First-principles data

## cubic ScHfPtPd (F$\bar{4}$3m)
PBEsol results
remark: without LO-TO splitting
highest Γ-point phonon frequency: 219 1/cm

## orthorhombic Sc$_{2}$Ni$_{2}$Si (Immm)
HSE06 results
remark: without LO-TO splitting
highest Γ-point phonon frequency: 370 1/cm

## orthorhombic Al$_{2}$NP (Pmn2$_{1}$), P = 6 GPa
PBEsol results
remark: without LO-TO splitting
highest Γ-point phonon frequency: 652 1/cm

## rock-salt CaO (Fm-3m), +2% biaxial strain in the (110) plane
PBEsol0 results
remark: without LO-TO splitting
highest Γ-point phonon frequency: 286 1/cm
experimental value: unstrained CaO (Fm-3m): highest zone-centre phonon 311 cm⁻¹

## TiSi3Ge4 (Pm)
r2SCAN results
remark: without LO-TO splitting
highest Γ-point phonon frequency: 415 1/cm

## cubic TaRhNi$_{4}$ (F$\bar{4}$3m), (001) in-plane biaxial strain of +1.5%, no out-of-plane cell relaxation
PBEsol results
remark: without LO-TO splitting
highest Γ-point phonon frequency: 417 1/cm

## tetragonal Pb$_{2}$AlNbO$_{6}$ (I4/m)
Hartree-Fock results
remark: without LO-TO splitting
highest Γ-point phonon frequency: 878 1/cm

## orthorhombic ordered Sc$_{0.5}$In$_{0.5}$N (Pmmn)
PET-OMat-S (machine-learned potential) results
remark: without LO-TO splitting
highest Γ-point phonon frequency: 545 1/cm

## tetragonal RbLiTeO$_{4}$ (I$\bar{4}$)
r2SCAN+D3(BJ)-ATM results
remark: without LO-TO splitting
highest Γ-point phonon frequency: 806 1/cm

## cubic MgHfIrAl (F$\bar{4}$3m)
PBEsol results
remark: without LO-TO splitting
highest Γ-point phonon frequency: 332 1/cm

## rhombohedral ScI$_{3}$ (R$\bar{3}$)
PET-OMat-S+D3(BJ) (machine-learned potential) results
remark: without LO-TO splitting
highest Γ-point phonon frequency: 253 1/cm

## trigonal In$_{2}$SnSTe$_{2}$ (P3m1)
PBEsol results
remark: without LO-TO splitting
highest Γ-point phonon frequency: 161 1/cm

## orthorhombic Zr$_{3}$PdPt$_{2}$Zn$_{3}$In$_{3}$ (Imm2), P = 5 GPa
PBEsol results
remark: without LO-TO splitting
highest Γ-point phonon frequency: 220 1/cm

## YInSc2Ga2N6 (Cm), on the lattice of YInSc2Al2N6
PBEsol results
remark: without LO-TO splitting
highest Γ-point phonon frequency: 657 1/cm

## trigonal NaHf$_{2}$N$_{3}$ (P$\bar{3}$m1)
HSE06 results
remark: without LO-TO splitting
highest Γ-point phonon frequency: 658 1/cm

## tetragonal Li$_{2}$TlNO$_{4}$ (I$\bar{4}$2m)
PBEsol results
remark: without LO-TO splitting
highest Γ-point phonon frequency: 848 1/cm

## monoclinic Pb$_{5}$SnTe$_{6}$ (C2/m), (100)-plane biaxial strain: +0.75%
GFN1-xTB (tight binding) results
remark: without LO-TO splitting
highest Γ-point phonon frequency: 170 1/cm

## L10 NbIr, under uniaxial strain of -1.5% in the [100] direction, other dimensions fixed
r2SCAN results
remark: without LO-TO splitting
highest Γ-point phonon frequency: 212 1/cm

## VIr3 (Pm-3m)
PBEsol results
remark: without LO-TO splitting
highest Γ-point phonon frequency: 185 1/cm

## SrCu2Al (R-3m)
PET-MAD-S 1.6 (machine-learned potential) results
remark: without LO-TO splitting
highest Γ-point phonon frequency: 322 1/cm

## rhombohedral LaHBr$_{2}$ (R3m), in the LaHCl$_{2}$ lattice
r2SCAN+D3(BJ) results
remark: without LO-TO splitting
highest Γ-point phonon frequency: 1079 1/cm

## tetragonal In$_{4}$GaP$_{4}$As (I$\bar{4}$m2)
LDA results
remark: without LO-TO splitting
highest Γ-point phonon frequency: 343 1/cm

## tetragonal ZrNi$_{2}$Cu (P4/mmm)
PBEsol results
remark: without LO-TO splitting
highest Γ-point phonon frequency: 250 1/cm

## InGa2AlP4 (I-42m)
HSE06 results
remark: without LO-TO splitting
highest Γ-point phonon frequency: 451 1/cm